Calculated properties

PBE run on AgAuNi2 (C2/m), ferromagnetic finished: density of electronic states g(E) within roughly 0.4 eV on either side of the Fermi level = 1.098 states/eV per atom, spin polarisation near the Fermi level = -49.06 %, highest spin moment of any atom = 0.433 Bohr magnetons
LDA run on In2SbBi (P4mm), at 6 GPa finished: density of states at the Fermi level = 0.381 states/eV per atom
PBEsol run on RuCoPtIr (P4mm) finished: V/N = 13.3 A^3/atom
PBEsol run on α-WO3 (P4/nmm) (remark: without LO-TO splitting) finished: highest optical phonon frequency at Γ = 1035 1/cm
optB88-vdW run on monoclinic InSe finished: G_VRH = 15.55 GPa, modulus of elasticity (Hill average) = 39.02 GPa, energy difference ΔE with respect to the P63/mmc phase = 10.10 meV per atom, ν_VRH = 0.255
PBE run on TiSiN2O (Cc) (remark: without LO-TO splitting) finished: highest optical phonon frequency at Γ = 931 1/cm
PBEsol run on beta-ZnP2O6 finished: unit-cell edge length a = 7.680 Å, unit-cell edge length b = 7.664 Å, lattice parameter c = 16.45 Å, ρ_calc = 3.066 g/cm3, average nearest-neighbour interatomic distance = 1.563 Å, cell angle beta (conventional cell) = 92.04 deg; vs measured: a = 7.635, b = 7.608, c = 16.335 Å (single crystal, 293 K, single-crystal X-ray diffraction, on the paper's own axes); ZnP2O6 (amorphous): density = 2.88 g/cm³ (melt-quenched glass)
SevenNet-l3i5 (machine-learned potential) run on Ru2Mg3 (P4132) finished: V/N = 16.9 A^3/atom; vs measured: volume = 16.68 Å³/atom (293 K, diffraction)